Calculated properties

## In2Ga2NAs3 (No. 156)
hybrid DFT (HSE06) results
V/N: 22.6 Å3/atom

## CoAg7 (No. 139)
DFT (r2SCAN) results
remark: not the ground state
V/N: 16.7 Å3/atom

## Ti3W3Al2C4 (No. 156)
PET-MAD-S 1.6 (machine-learned potential) results
V/N: 12.3 Å3/atom

## SnSi2 (I-4m2), +1% biaxial strain in the (001) plane
PET-OMat-S (machine-learned potential) results
V/N: 25.4 Å3/atom

## TiRuC (No. 31)
PET-OMAD-S (machine-learned potential) results
V/N: 11.7 Å3/atom

## rutile niobium dioxide, at p = 2.5 GPa
MS-PBEl results
V/N: 11.8 Å3/atom
observed: NbO2 (I41/a) at ambient pressure: volume = 11.59 Å³/atom (diffraction)

## Al4NPAs2 (No. 111), -1% (001) biaxial strain
DFT-PBEsol results
V/N: 18.2 Å3/atom

## TiTaW2 (No. 216)
DFT (LDA) results
V/N: 15.6 Å3/atom

## InAl3PAs3 (Pmm2)
r2SCAN+D3(BJ)-ATM results
V/N: 23.3 Å3/atom

## Cs2ZrCl6 (cesium hexachlorozirconate) (No. 164), +1% axial strain in the [1-100] direction
HSE12+SOC results
V/N: 32.9 Å3/atom
observed: unstrained Cs2ZrCl6 (Fm-3m): volume = 31.50 Å³/atom (diffraction)

## Pb3Sn3S2Se4 (No. 164), +1.5% axial strain in the [1-100] direction
DFT (r2SCAN) results
V/N: 27.6 Å3/atom

## MgZn2O3 (No. 119), at p = 8 GPa
PET-OMat-S (machine-learned potential) results
V/N: 11.6 Å3/atom

## TiAuIn2 (P4/mmm)
HSE12s+SOC results
V/N: 19.0 Å3/atom

## Li2HfP2 (No. 164)
HSE03 results
V/N: 16.7 Å3/atom

## La4Cu3Ge (No. 25)
hybrid DFT (HSE06) results
V/N: 26.0 Å3/atom

## CoNiAl4 (P4/mmm)
DFT-PBEsol results
V/N: 14.8 Å3/atom

## GeBiTe2Se (No. 5), -1% (001) biaxial strain
r2SCAN+D3(BJ) results
V/N: 32.0 Å3/atom

## Nb5Sn (Cmmm)
DFT-PBEsol results
V/N: 18.0 Å3/atom

## Ir2Rh2Cu (No. 8), at p = 20 GPa
HISS results
V/N: 12.5 Å3/atom

## CdInAlSe3Te (No. 1), +2.4% axial strain in the [100] direction
DFT (r2SCAN) results
V/N: 29.5 Å3/atom

## B1 scandium monosulfide
DFT (r2SCAN) results
V/N: 17.7 Å3/atom
observed: volume = 17.23 Å³/atom (diffraction)

## Zn3GeAl (No. 186)
PET-OMat-S (machine-learned potential) results
V/N: 16.4 Å3/atom

## KAgPtF6 (No. 149)
DFT-PBEsol results
V/N: 17.8 Å3/atom

## ordered Sc0.25Ga0.25Al0.5N (No. 65), at p = 8 GPa
DFT (r2SCAN) results
V/N: 9.1 Å3/atom